DFT results

With DFT-LDA, we obtain for SnPb3SeTe3 (space group R3m) (remark: doubtful: the gap is so narrow that the bands may be inverted) a hole mass (harmonic mean over directions) of 0.061 m_e.
Calculations on Cd2MgS2Te (space group No. 156) with hybrid DFT (HSE06) yield a computed smallest direct gap of 1.012 eV.
With mBEEF, we obtain for Ba2SeH2 (space group P-3m1) (at 8 GPa) a volume of 23.3 Å³/atom.
Calculations on AgAsSr4 (space group No. 10) with r2SCAN+SOC yield a density of states within about 0.2 eV of the Fermi level of 0.570 states/eV per atom.
With DFT (r2SCAN), we obtain for Al2BGaP4 (space group No. 156) a lattice constant a of 3.699 Å, a lattice constant c of 12.35 Å, a density of 2.932 g/cm³ and a mean distance to the nearest neighbour of 2.219 Å.
With DFT (r2SCAN), we obtain for CdHgZn6Te8 (space group P3m1) a volume of 30.2 Å³/atom.
Calculations on LaPdSi (space group No. 187) (-2.4% [1-100] uniaxial strain) with HISS+SOC yield a volume of 22.3 Å³/atom.
Calculations on Al4Nb2Sc (space group No. 139) (constrained to the ScW2Al4 lattice) with MS2 yield a density of states within about 0.2 eV of the Fermi level of 0.431 states/eV per atom.
With SevenNet-0 (machine-learned potential), we obtain for MnO3Zn (space group No. 148) a volume of 10.3 Å³/atom.
Calculations on CoInZnZr (space group No. 216) with MS2 (remark: doubtful: it includes the strain energy of another functional's geometry) yield an energy of formation of -0.23 eV/atom.
Calculations on black elemental phosphorus (space group No. 64) with HSE06+D3(BJ) yield a volume of 17.5 Å³/atom. Measurements on P (Cmce) find a volume of 19.03 Å³/atom (293 K, diffraction).
With SevenNet-0 (machine-learned potential), we obtain for AuCdCsTe2 (space group No. 67) a volume of 40.0 Å³/atom.